GFN1-xTB (tight binding) predicts that SiGe8C [Cm] has an atomic volume of 21.8 Å³ per atom.
r²SCAN predicts that RbGaPH [P3m1] has an atomic volume of 21.3 Å³ per atom.
WC predicts that rhombohedral CaB2SnO6 [No. 148] has an atomic volume of 11.0 Å³ per atom. As measured, CaB2SnO6 (R-3) has a volume of 10.96 Å³/atom (diffraction).
PBEsol gives monoclinic InGaAl4P2Sb4 [No. 8] an atomic volume of 26.7 Å³ per atom.
r2SCAN+SOC predicts that Ti3TaIn2 [P-3m1] has an atomic volume of 18.2 Å³ per atom.
r²SCAN predicts that ZrAgPdSn [F-43m] has an atomic volume of 18.7 Å³ per atom.
SevenNet-l3i5 (machine-learned potential) predicts that tetragonal V2Fe3NiZn6 [No. 107] has an atomic volume of 12.9 Å³ per atom.
MACE-MPA-0 (machine-learned potential) gives tetragonal Li2La4AgAuO4Se4 [No. 121] an atomic volume of 19.5 Å³ per atom.
HSE06 gives monoclinic K2ScSbTe4 [No. 10] an atomic volume of 34.1 Å³ per atom.
PBEsol gives orthorhombic Ti5Mo [No. 65] an atomic volume of 16.3 Å³ per atom.
PBE0 gives cubic KNbO3 an atomic volume of 12.6 Å³ per atom. In the lab, KNbO3 (P4mm) shows a volume of 12.98 Å³/atom (diffraction).
r²SCAN predicts that tetragonal MgCd2ZnTe4 [No. 111] has an atomic volume of 33.1 Å³ per atom.